Calculated properties

GeTeU (P4/nmm)
functional: r2SCAN meta-GGA
formation energy: -0.7 eV per atom

AsMnOY (P4/nmm)
functional: r2SCAN meta-GGA
density: 5.67 g/cm³
energy above competing phases: -71 meV/atom
cohesive energy: 5.42 eV/atom

MoO3-II (P2_1/m)
functional: r2SCAN meta-GGA
formation energy: -2.0 eV per atom
expt.: MoO3 (orthorhombic MoO3 type, Pnma): formation enthalpy -180.3 kcal/mol (298 K)

Ca2AuN (Cmcm)
functional: r2SCAN meta-GGA
formation energy: -0.9 eV per atom

F6GdY (P-3)
functional: r2SCAN meta-GGA
remark: the magnetic order is undecided
magnetic moment: 0.9 μB per atom

MnNi3P (P4/nmm)
functional: r²SCAN+rVV10
magnetic moment: 0.0 μB per atom

Cl3CsTl (Fm-3m)
functional: HSEsol
formation energy: -1.4 eV per atom

CuF6Mn (P2/c)
functional: r2SCAN meta-GGA
magnetic moment: 0.0 μB per atom

Mn2Se3 (R-3m)
functional: r2SCAN meta-GGA
magnetic moment: 1.6 μB per atom

Na2Li2BaTe3 (P4mm), element: Ba
functional: PBEsol, harmonic
root-mean-square displacement of Ba along one axis at 298 K by PBEsol: 0.169 Å

YPtGe2 (Immm)
functional: r2SCAN meta-GGA
magnetic moment: 0.0 μB per atom

antiperovskite Sr3SbN (Pm-3m)
functional: DFT (PBE)
calculated least direct gap: 0.29 eV
expt.: optical gap 1.15 eV (at an unstated temperature, by diffuse reflectance, on a powder)

Cs2TlAlH6 (Fm-3m)
functional: G₀W₀@r²SCAN, before the exciton
calculated band gap by G0W0, before the exciton: 2.53 eV

BaIn2O4 (P2_1/m)
functional: DFT (PBEsol)
volume: 16 Å³ per atom
expt.: BaIn2O4 (P21/c): volume 14.68 Å³/atom (diffraction)

ClNZn2 (P-4m2)
functional: HSE06 hybrid DFT
calculated band gap: 2.3 eV
expt.: ClNZn2 (Pna21): band gap 3.21 eV

MgPH2Br (Pmm2)
functional: G0W0 with the Bethe-Salpeter equation (from r²SCAN)
calculated optical gap by G0W0 and the Bethe-Salpeter equation: 4.59 eV
energy of the lowest direct exciton by G0W0 and the Bethe-Salpeter equation: 4.59 eV
calculated binding energy of the exciton that the optical gap counts: 0.94 eV

Rb3U4O12 (P4mm)
functional: r²SCAN+U
density: 7.32 g/cm³
energy above competing phases: 30 meV/atom

BGaNa2O4 (I-4)
functional: r2SCAN meta-GGA
volume: 11 Å³ per atom

NASICON-type Na4O12Si3Zr2
functional: r2SCAN meta-GGA
density: 3.39 g/cm³
energy above competing phases: 2 meV/atom
cohesive energy: 6.02 eV/atom

BeF4H8N2 (Pnma)
functional: r²SCAN+rVV10
calculated least direct gap: 7.51 eV

I6TcV (R3)
functional: r²SCAN+rVV10
largest atomic moment: 2.46 μB
magnetisation: 0.00 T
lead of parallel spins over the best other order: -33.5 meV per magnetic atom

ThPd2Sn (Fm-3m), no spin
functional: r2SCAN meta-GGA
density: 11.09 g/cm³
cohesive energy: 5.14 eV/atom
states at Fermi level: 0.43 per eV per atom

C15 Fe2Zr
functional: r2SCAN meta-GGA
largest atomic moment: 2.51 μB
magnetisation: 0.93 T
size of the spin polarisation at Fermi level: 11 %
lead of parallel spins over the best other order: 101 meV per magnetic atom
expt.: ordered moment 2.11 μB (for Fe, leaving out a diffuse negative magnetisation, at 4.2 K, by polarised neutron diffraction, on a single crystal), saturation moment per atom 1.07 μB (C15, 4.2 K)

CoCs2F6Pd (P4/mmm), double counting: following, kelvin: 600
functional: PBEsol+DMFT at 600 K, paramagnetic
paramagnet's gap by DMFT: 3.6 eV
paramagnet's largest lasting local moment along one axis by DMFT: 2.9 μB
largest instantaneous local moment along one axis by DMFT: 2.96 μB